Calculated properties

crystal & space group & system & method & remark & result & experiment \\
\hline
Na2 P2 Th1 & No. 164 & - & r²SCAN & - & bulk modulus 51 GPa & - \\
Al1 Ge1 La1 & No. 187 & - & GGA-PBEsol & - & theoretical band gap 0.00 eV & Al1 Ge1 La1 (body-centred tetragonal, LaPtSi type, I41md): band gap = 0 eV (metallic, no gap) \\
C1 Te2 & No. 205 & - & HSE06+D3 & - & shear modulus (Hill average) 1.85 GPa; Young's modulus (Hill average) 4.69 GPa; elastic constant C11 5.02 GPa; elastic constant C12 2.46 GPa; elastic constant C44 2.38 GPa; Poisson's ratio (Hill average) 0.264 & - \\
Cu & - & uniaxial strain ∥ [001]: +3% & DFT-LDA & - & volume 11.0 Å³/atom & unstrained Cu (Fm-3m): volume = 11.50 Å³/atom (diffraction) \\
In1 Te2 Y1 & No. 123 & - & SevenNet-0 (machine-learned potential) & - & shear modulus (Hill average) 14.74 GPa; Young's modulus (Hill average) 39.87 GPa; highest zone-centre vibration of the computed cell 125.7 cm⁻¹; Poisson's ratio (Hill average) 0.353; longitudinal speed of sound in a polycrystal 3.206 km/s; transverse speed of sound in a polycrystal 1.529 km/s & - \\
Cl6 Cr1 Mg1 Rb1 & No. 149 & - & GGA-PBEsol & - & largest spin moment on one atom 2.825 μB & - \\
Co4 Ti5 W1 & No. 123 & - & DFT-LDA & doubtful: it includes the strain energy of another functional's geometry & energy of formation -0.34 eV/atom & - \\
Mn2IrCo2PdGa2 & P-4m2 & at 4 GPa & DFT-LDA & - & net moment 1.11 μB/atom & - \\
Cr1 La1 O3 & No. 167 & -3% biaxial strain parallel to (10$\bar{1}$0) & CHGNet 0.3.0 (machine-learned potential) & - & volume 11.9 Å³/atom & unstrained Cr1 La1 O3 (R-3c): volume = 11.79 Å³/atom (diffraction) \\
Al3 Ga1 Mn1 & No. 74 & -0.75% biaxial strain parallel to (001) & GGA-PBEsol & - & lattice constant a 4.848 Å; lattice constant b 9.567 Å; lattice constant c 6.460 Å; density 4.558 g/cm³; mean distance to the nearest neighbour 2.428 Å; shortest distance from Al to its first shell of neighbours 2.424 Å & - \\
ordered Hf$_{0.5}$Ti$_{0.5}$SeTe & No. 156 & - & HSE06+D3(BJ) & doubtful: it includes the strain energy of another functional's geometry & energy of formation -1.12 eV/atom & - \\
As1 Mn1 Mo1 & No. 216 & - & r²SCAN & - & lattice constant a 5.609 Å; density 8.502 g/cm³; mean distance to the nearest neighbour 2.429 Å & - \\
alpha′-Ag$_{3}$In & - & uniaxial strain ∥ [111]: +1.2% & DFT-LDA & - & density of states within about 0.2 eV of the Fermi level 0.302 states/eV per atom; mean Fermi velocity 12.28 10⁵ m/s; energy relative to the unstrained cell 1.103 meV/atom; uniaxial stress, positive in tension 1.694 GPa & - \\
Cl6 Ga1 In1 Mn1 & No. 149 & without spin polarization & GGA-PBEsol & - & lattice constant a 6.162 Å; lattice constant c 6.716 Å; density 3.400 g/cm³; mean distance to the nearest neighbour 2.384 Å & - \\
TaW2SiMo2 & I4/mmm & - & r²SCAN & - & density of states within about 0.4 eV of the Fermi level 0.658 states/eV per atom & - \\
Br & No. 87 & - & HSE06+D3 & - & theoretical smallest direct gap 2.908 eV & - \\